Computed values

According to DFT-PBEsol, Sc5AsTe4 [Immm, orthorhombic] has an elastic Debye temperature of 281.3 K.
According to PET-OMAD-S (machine-learned potential), CaAuAs [P4/nmm, tetragonal] has an elastic Debye temperature of 222.5 K.
According to DFT-HSE06, Zr2CoPtSi2 [C2/m, monoclinic] has an elastic Debye temperature of 489.4 K.
At the DFT (LDA) level, TaFe3 [Pm-3m, cubic] shows an elastic Debye temperature of 427.3 K.
At the DFT-HSE06 level, ZnSc2O [R-3m, rhombohedral] shows an elastic Debye temperature of 520.1 K.
According to DFT-PBEsol, FeMoSe4 [P2/c, monoclinic] has an elastic Debye temperature of 411.2 K.
According to PET-MAD-S 1.6 (machine-learned potential), WRh3 [I4/mmm, tetragonal] has an elastic Debye temperature of 414.1 K.
According to DFT-PBEsol, Ba4AsTe2I [I4/mmm, tetragonal] (keeping the Ba4SbTe2I lattice) has an elastic Debye temperature of 168.3 K.
When TiC (Fm-3m) is measured, the Debye temperature is 923 K. According to PET-MAD-S 1.6 (machine-learned potential), TiC [P63/mmc, hexagonal] has an elastic Debye temperature of 862.4 K.
According to MACE-MPA-0 (machine-learned potential), Hf2ZnAl [Amm2, orthorhombic] has an elastic Debye temperature of 312.9 K.
According to DFT-PBEsol, MgCdZnS3 [P63mc] has an elastic Debye temperature of 281.9 K.
At the DFT-PBEsol level, MgCdZnSe3 [P63mc, hexagonal] shows an elastic Debye temperature of 217.7 K.
At the DFT-r2SCAN level, LuIn2 [P6/mmm, hexagonal] shows an elastic Debye temperature of 203.7 K.
According to DFT-r2SCAN, MgNa2SnS4 [I-4, tetragonal] has an elastic Debye temperature of 215.0 K.
At the DFT-PBEsol level, Ti3ZrRu4 [C2/m, monoclinic] shows an elastic Debye temperature of 459.6 K.
According to DFT-r2SCAN, Hf5C4As [Immm, orthorhombic] has an elastic Debye temperature of 491.3 K.
According to DFT-PBEsol, Hf4Si5Ge3 [Cm] has an elastic Debye temperature of 409.8 K.
Measurements on TiSe2 (hexagonal layered, charge density wave state, P-3m1) find a Debye temperature of 251 K (powder, calorimetric, heat capacity). At the DFT (LDA) level, TiSe2 [Pa-3, cubic] shows an elastic Debye temperature of 302.4 K.
At the vdW-DF-cx level, Sc2ZrPd [P4/mmm] shows an elastic Debye temperature of 338.8 K.
At the DFT-HSE06 level, Au2NiIn [I4/mmm, tetragonal] shows an elastic Debye temperature of 163.8 K.
At the DFT-r2SCAN level, Ir2Ga5 [C2/c, monoclinic] shows an elastic Debye temperature of 333.8 K.
According to DFT-PBEsol, NiAl [R-3m, rhombohedral] has an elastic Debye temperature of 493.7 K.
At the DFT-PBEsol level, Sc2SbS [R-3m, rhombohedral] shows an elastic Debye temperature of 386.6 K.
According to DFT-PBEsol, Ba3Si2Ge2 [Immm, orthorhombic] has an elastic Debye temperature of 226.9 K.
According to DFT-PBEsol, Zn6TeS5 [P31m] has an elastic Debye temperature of 318.0 K.
At the DFT-PBEsol level, MnRhCoGe [F-43m, cubic] shows an elastic Debye temperature of 415.7 K.
According to PET-OMat-S (machine-learned potential), Ga5AlSb4As2 [Cm, monoclinic] has an elastic Debye temperature of 269.4 K.
At the DFT-r2SCAN level, Au3Ag [I4/mmm] shows an elastic Debye temperature of 159.0 K.
At the DFT-r2SCAN level, Mg2Cd3SSe4 [Imm2, orthorhombic] shows an elastic Debye temperature of 214.1 K.
At the DFT-r2SCAN level, BaMgAg2Au3 [C2, monoclinic] shows an elastic Debye temperature of 180.7 K.
At the DFT-r2SCAN level, BeCaO2 [I-42d, tetragonal] shows an elastic Debye temperature of 633.8 K.
According to PET-OMAD-S (machine-learned potential), Si7C3 [Cm, monoclinic] has an elastic Debye temperature of 700.0 K.